According to HISS, Mn4FePtPd4 (P4mm, No. 99) (remark: not the ground state) has a magnetic moment of 2.26 μ_B/atom.
At the SCAN level, Nb3Au2 (I4/mmm, No. 139) ((001) plane strained biaxially by -1%) shows a calculated bandgap of 0.00 eV.
According to HSE06, Pd2CuSn4 (R-3m, No. 166) has an elastic stiffness constant C33 of 143.2 GPa, an elastic stiffness constant C44 of 42.76 GPa, an isotropic Poisson ratio (VRH) of 0.328, a longitudinal sound velocity vl (polycrystalline) of 3.964 km s⁻¹, a speed of sound (shear waves, polycrystal) of 2.005 km s⁻¹ and a Debye characteristic temperature from elastic data of 243.3 K.
According to LDA, hafnium diantimonide (Pnma, No. 62) has a density of states within about 0.4 eV of the Fermi energy of 0.240 states/eV per atom.
According to PBEsol+D3(BJ), ZnBi2O4 (C2/m, No. 12) has a calculated bandgap of 1.73 eV.
At the SevenNet-l3i5 (machine-learned potential) level, NbW6Mo (P4/mmm, No. 123) shows a frequency of the lowest Γ-point optical mode (negative values denote imaginary frequencies) of 99.21 cm-1.
At the r2SCAN+D3(BJ) level, Te2Se (R3m) (-2.4% biaxial strain in the (0001) plane) shows a cell volume per atom of 29.9 Å3/atom.
At the r2SCAN level, Sr4Zn3Ga (Pmm2) shows an incompressibility of 28 GPa.
At the PET-OMat-S (machine-learned potential) level, SnGeSi7C3 (Cm, No. 8) ((001) plane strained biaxially by -1.5%) shows a strain energy of 4.882 meV per atom and an average in-plane stress (tensile positive) of -3.277 GPa.
According to PBEsol, BaOsF6 (R-3m, No. 166) has a cell volume per atom of 14.6 Å3/atom.
Experimentally, Mg2P2O7 (C2/m) has a volume of 10.69 Å³/atom (diffraction). According to PBEsol, beta-Mg2P2O7 (C2/m) has a cell volume per atom of 10.7 Å3/atom.
According to r2SCAN, Sr3PtAl2InGe2 (Amm2) has a cell volume per atom of 23.7 Å3/atom.
At the SevenNet-l3i5 (machine-learned potential) level, Sr2Y4Au4ZnAgIn6 (Imm2) shows a cell volume per atom of 24.4 Å3/atom.
At the r2SCAN level, AuAlTi2O6 (P4/mmm, No. 123) (at p = 6 GPa) shows a relative change in volume ΔV/V0 of -2.893 %.
According to BEEF-vdW, TaTiMoPd (P4mm) (+3% shear strain between [100] and [001]) has a density of states within about 0.2 eV of the Fermi energy of 0.820 states/eV per atom, an average band velocity magnitude at EF of 3.348 10⁵ m/s, a strain energy of 2.755 meV per atom and a shear stress of 1.765 GPa.
According to r2SCAN+D3(BJ), Sn5SSe8Te (P3m1, No. 156) (in the Pt5SSe8Te lattice) has a mean nearest-neighbour (NN) spacing of 2.643 Å and a Sn-site bond length averaged over the 6 nearest neighbours of 2.651 Å.
According to PET-MAD-S 1.6 (machine-learned potential), Hg2Cd2S2TeSe (P4/mmm, No. 123) (remark: without LO-TO splitting) has a highest optical phonon frequency at Γ of 193 cm-1.
At the HSE06+D3(BJ) level, PbH3BrClF (Pnma, No. 62) (at p = 1 GPa) shows a calculated smallest direct gap of 4.051 eV and a reciprocal of the direction-averaged inverse hole effective mass of 2.389 m0.
At the PET-MAD-S 1.6 (machine-learned potential) level, Pb3Sn2HgTe6 (C2/m, No. 12) shows an incompressibility of 39 GPa.
According to HSE06, Y2Co4Si3P (P4mm, No. 99) has a magnetic moment of 0.14 μ_B/atom.
According to HSE06+D3, C2H6Cl5SeTa (Cmc2_1, No. 36) ((001) plane strained biaxially by +2%) has a maximum first-shell bond length around chlorine of 2.329 Å.
At the r2SCAN level, KRuBi2O6 (R3, No. 146) shows a density of states within about 0.2 eV of the Fermi energy of 0.188 states/eV per atom, a spin polarization ratio near the Fermi energy of -62.33 % and a max. atomic spin moment ms of 1.920 μB.
According to r2SCAN+SOC, BaSrPt2Ge6 (Amm2, No. 38) has a cell volume per atom of 21.1 Å3/atom.
According to PBEsol, SnNi5 (P-62m, No. 189) has an elastic stiffness constant C13 of 135.4 GPa, an elastic stiffness constant C33 of 341.4 GPa, an elastic stiffness constant C44 of 63.68 GPa, a max. atomic spin moment ms of 0.101 μB, an isotropic Poisson ratio (VRH) of 0.343 and a longitudinal sound velocity vl (polycrystalline) of 5.518 km s⁻¹.
At the PBEsol level, CoRu2Ni (P4/mmm, No. 123) (remark: doubtful) shows a magnetic moment of 0.28 μ_B/atom.
At the LDA level, PtCu5Al (R3m, No. 160) shows a calculated bandgap of 0.00 eV.
At the PBEsol level, Pt7Ni5 (Pmm2, No. 25) (+2% (010) biaxial strain, out-of-plane dimension fixed) shows a magnetic moment of 0.46 μ_B/atom.
At the HSE06 level, Ti2CSn (Ama2, No. 40) shows a calculated bandgap of 0.00 eV.
According to r2SCAN, Zr2Te (Cmcm) (+1.5% biaxial strain in the (010) plane) has a density of states within about 0.2 eV of the Fermi energy of 0.605 states/eV per atom, a strain energy of 5.596 meV per atom and an average in-plane stress (tensile positive) of 2.618 GPa.
According to r2SCAN+SOC, Lu3O (P6_322, No. 182) has a density of states within about 0.2 eV of the Fermi energy of 0.960 states/eV per atom.
At the r2SCAN level, Ga8NAs4Sb3 (R3m, No. 160) (in the In8NAs4Sb3 lattice) shows a density of states within about 0.4 eV of the Fermi energy of 0.147 states/eV per atom.
At the PET-OMAD-S (machine-learned potential) level, Cu2ZnGeTe4 (I-4, No. 82) ([001] axis strained uniaxially by +0.5%) shows a strain energy of 0.083 meV per atom and an axial stress under uniaxial loading (tensile positive) of 0.198 GPa.